EuSnN2 (P3m1), +1.6% biaxial strain in the (0001) plane, other dimensions held | PBE | total magnetic moment per atom: 1.65 μ_B/atom
ordered Zn0.5Cd0.5Te (P-4m2), +3.6% biaxial strain parallel to (001), zero out-of-plane strain | PET-OMat-S (machine-learned potential) | strain energy: 19.79 meV/atom | average in-plane stress (tensile positive): 2.485 GPa
K2TaNbO6 (R3m), (0001)-plane biaxial strain: -1.5% | HSE06 | calculated direct gap E_g,dir: 3.539 eV
TlCuZrS3 (Cmcm) | PBE | average volume per atom: 22.0 Å³ per atom
Tl5Bi3 (I4/mcm), uniaxial strain ε = +1.5% along [100] | LDA | average volume per atom: 29.2 Å³ per atom
MgMnF4 (P4/mmm) | PBE | ρ: 3.835 g/cm^3 | nearest-neighbor distance averaged over all atoms: 2.201 Å | lattice constant a: 3.616 Å | c-axis lattice parameter: 5.142 Å | average of the 8 shortest interatomic distances from the Mg site: 2.192 Å
HfTaNb2C4 (C2/m), (001)-plane biaxial strain: -2% | PBEsol | density of electronic states g(E) within roughly 0.2 eV on either side of the Fermi level: 0.314 states/eV per atom | strain energy: 21.38 meV/atom | average in-plane stress (tensile positive): -15.01 GPa
MgO (Fm-3m) | LAK | average volume per atom: 9.3 Å³ per atom [measured: volume 9.34 Å³/atom (300 K, diffraction)]